Simulation summary

## Co2B (dicobalt boride) (No. 140), pressure: 8 GPa
HSE06 results
density of states within about 0.2 eV of the Fermi level: 0.185 states/eV per atom
spin polarisation near the Fermi level: -21.55 %
largest spin moment on one atom: 1.635 μB
experimental value: Co2B (I4/mcm) at ambient pressure: ordered moment 0.764 μB (for Co, saturation magnetization)

## CaAl2C2 (P-3m1)
GGA-PBEsol results
hole mass (harmonic mean over directions): 0.469 m_e
shear modulus (Hill average): 112.5 GPa
Young's modulus (Hill average): 262.0 GPa
elastic constant C11: 305.6 GPa
elastic constant C12: 63.91 GPa

## RbH (rubidium hydride) (No. 160)
TPSS results
volume: 27.2 Å³ per atom
experimental value: RbH (Fm-3m): volume 27.35 Å³/atom (298 K, diffraction)

## TaNi5 (P-62m), -3% uniaxial strain along [0001]
r²SCAN results
theoretical band gap: 0.00 eV